Simulation summary

- C6 Pb1 Si3 in R3m, No. 160: rev-vdW-DF2 DOS near EF (about ±0.2 eV) 0.185 states/eV per atom
- Ni1 O1 in Fm3̄m, No. 225: DFT-LDA (remark: not the ground state; doubtful: the cell isn't fully relaxed) DOS near EF (about ±0.2 eV) 0.880 states/eV per atom, average electron speed at the Fermi level 3.966 10⁵ m/s, spin polarization near EF -18.63 %, highest spin moment of any atom 0.707 Bohr magnetons [measured: ordered moment = 1.81 μB (single crystal, for Ni, form factor extrapolated to Q = 0, neutron diffraction)]
- Be3 Ga1 in P6̄m2, No. 187: DFT (r2SCAN) DOS near EF (about ±0.2 eV) 0.190 states/eV per atom
- Pb1 S2 Sb1 in P6₃/mmc, No. 194: PBE+SOC (remark: doubtful) DOS near EF (about ±0.2 eV) 0.325 states/eV per atom
- hcp Co: DFT (PBEsol) DOS near EF (about ±0.2 eV) 0.830 states/eV per atom, average electron speed at the Fermi level 3.776 10⁵ m/s, spin polarization near EF -63.53 %, highest spin moment of any atom 1.696 Bohr magnetons [measured: ordered moment = 1.71 μB (powder, for Co)]
- C3 Ge2 Si4 Ta1 in P3m1, No. 156: DFT-LDA DOS near EF (about ±0.2 eV) 0.305 states/eV per atom
- P1 Pb1 S1 Y1 in P4/mmm, No. 123: PW91 (remark: doubtful) DOS near EF (about ±0.2 eV) 0.057 states/eV per atom
- C2 Ta1 Ti1 in P4/mmm, No. 123: DFT (PBE) DOS near EF (about ±0.2 eV) 0.300 states/eV per atom, average electron speed at the Fermi level 6.758 10⁵ m/s